Computed values

A (010) film of Tl2Se5 (about 12 Å thick, with Te for the outermost Se) was studied in SOGGA, where its CBM depth below vacuum equals 4.34 eV.
Within DFT (r2SCAN), the (001) surface of tetragonal GeRuSi [P4/nmm] (16.1-Å-thick slab) is found to have a mean nearest-neighbour distance of 2.466 Å, a film thickness t from the outermost nuclear positions of 14.46 Å and a min. internuclear distance of 2.380 Å.
NaSi6 [Cmcm] was studied in DFT-LDA, where its E_f equals 0.00 eV atom⁻¹.
SrCaGeO4 [Cmcm] was studied in rigid-ion Morse (force field), where its Hill shear modulus equals 69.22 GPa, its modulus of elasticity (Hill average) equals 179.0 GPa, its max. Γ phonon freq. (computed cell) equals 923.3 cm^-1, its E_mix (ref. Ca2GeO4 and Sr2GeO4, both I4/mmm) equals 16.88 meV atom⁻¹, its ν_VRH equals 0.293 and its v_L (polycrystal) equals 6.852 km/s.
Within PBEsol+DMFT, the (10-10) surface of hexagonal Y-Mn-Sn compound Y6MnSn2 [P-62m] (14.0-Å-thick slab) is found to have a largest persistent d-electron local moment in the paramagnet of 2.408 μ_B, a largest equal-time local magnetic moment of any d shell of 3.049 μ_B and a ratio of the quasiparticle effective mass to the band mass of 1.861.
Within DFT (r2SCAN), Na substituting for Ni in L12 Ni3Fe [Pm-3m] (1 in 24) is found to have a D(E) averaged from about 0.4 eV below to about 0.4 eV above E_F of 0.575 states/eV per atom, a spin polarization around the Fermi energy of -58.00 %, a total spin moment per cell of 41.01 μ_B and a highest spin magnetic moment among all atomic sites of 3.216 μ_B.
Within r²SCAN+rVV10, Ni at the Cu position (Ni_Cu) in tetragonal Ta-Cu-Ga compound Ta4CuGa [I422] (substituted fraction x = 1/4) is found to have a substitution energy of -0.58 eV.
Within DFT (r2SCAN), a neutral Mg-on-Ga antisite defect (Mg_Ga) in tetragonal Mg-Pd-Ga compound MgPdGa [I4mm] (27-atom supercell) is found to have an avg. 1NN radial relaxation around the defect (+ outward, − inward) of 0.013 Å and a largest displacement magnitude among host-lattice atoms of 0.111 Å.
Within DFT (r2SCAN), hexagonal GeN2Ti3 [P6_3/mmc] is found to have a D(E) averaged from about 0.4 eV below to about 0.4 eV above E_F of 0.438 states/eV per atom.
Within hybrid DFT (HSE06), CsHSe [R3m] is found to have a calculated bandgap energy of 3.74 eV.
As at the Se position (As_Se) (next to 1 Bi and 5 Sb) in triclinic Bi2Sb4Se3Te6 [P1] (substituted fraction x = 1/6) was studied in HSE06+D3(BJ) (remark: doubtful: it includes the strain energy of another functional's geometry), where its substitution energy equals 1.19 eV.
The (100) surface of monoclinic La-Ag-Zn compound LaAg5Zn7 [C2] (13.7-Å-thick slab) was studied in DFT-LDA, where its electron work function equals 4.47 eV.
The neutral Se vacancy (V_Se) (site 3 of 3) in monoclinic HfPt4S4Se6 [C2/m] (30-atom supercell) was studied in PBE0-1/3, where its calculated largest spacing between adjacent energy levels near the Fermi level equals 1.180 eV and its calculated gap between the highest occupied and lowest unoccupied levels equals 1.180 eV.
Within DFT (PBEsol), the (100) surface of ReCr2O6 [P42/mnm] (9.0 Å film) is found to have a net spin moment of 0.59 μB/atom.
The (001) surface of cubic gold tin antimonide (AuSnSb) [P2_13] (13.3-Å-thick slab) was studied in DFT-LDA, where its calculated bandgap energy equals 0.00 eV.
Cu at the Ru position (Cu_Ru) (8-fold site) in rhombohedral Ru-Rh-Co-Al compound Ru2RhCoAl4 [R3m] (substituted fraction x = 1/8) was studied in DFT (r2SCAN), where its unit cell dimension a equals 4.165 Å, its c equals 20.43 Å, its mean dopant–neighbour distance over the 8 closest atoms equals 2.608 Å and its relative change in volume per atom equals -0.027 %.
The neutral Si vacancy (V_Si) (next to 1 Si and 3 Sn) in triclinic Ge3Si4Sn5 [P1] (pure-element reservoirs, 24-atom supercell) was studied in optB88-vdW (remark: doubtful: it includes the strain energy of another functional's geometry), where its formation energy E_f equals 0.57 eV.
Zr at the Ta position (Zr_Ta) (site 1 of 2) in triclinic bismuth tantalum oxide (Bi4Ta2O11) [P-1] (substituted fraction x = 1/4) was studied in hybrid DFT (HSE06), where its unit cell dimension a equals 6.637 Å, its unit-cell edge length b equals 7.670 Å, its c equals 9.943 Å, its mean dopant–neighbour distance over the 6 closest atoms equals 2.092 Å and its relative change in volume per atom equals -0.364 %.
Within r²SCAN+rVV10, monoclinic potassium sodium zinc oxide (KNaZnO2) [C2/c] is found to have a V/N of 14.7 Å3/atom. In the lab, KNaZnO2 (P21/c) shows a volume of 15.13 Å³/atom (diffraction).
Within DFT (r2SCAN), tetragonal BaFPRu [P4/nmm] is found to have a V/N of 19.5 Å3/atom.
Within DFT (r2SCAN), monoclinic CdMgS2Se2Zn2 [Cm] (remark: doubtful: it includes the strain energy of another functional's geometry) is found to have an E_f of -1.01 eV atom⁻¹.
Ni substituting for Pt (site 1 of 3) in Sr2Pt4Ga3As [C222] (1 in 12) was studied in PET-OMat-S (machine-learned potential) (remark: doubtful), where its substitution energy equals 1.05 eV.
monoclinic Ca-Pt-Li compound Ca2PtLi [Cm] was studied in hybrid DFT (HSE06), where its D(E) averaged from about 0.4 eV below to about 0.4 eV above E_F equals 0.455 states/eV per atom.
Within DFT (r2SCAN), the (11-20) surface of rhombohedral CGePb2 [R3m] (6.1-Å-thick slab) is found to have a D(E) averaged from about 0.2 eV below to about 0.2 eV above E_F of 0.294 states/eV per atom.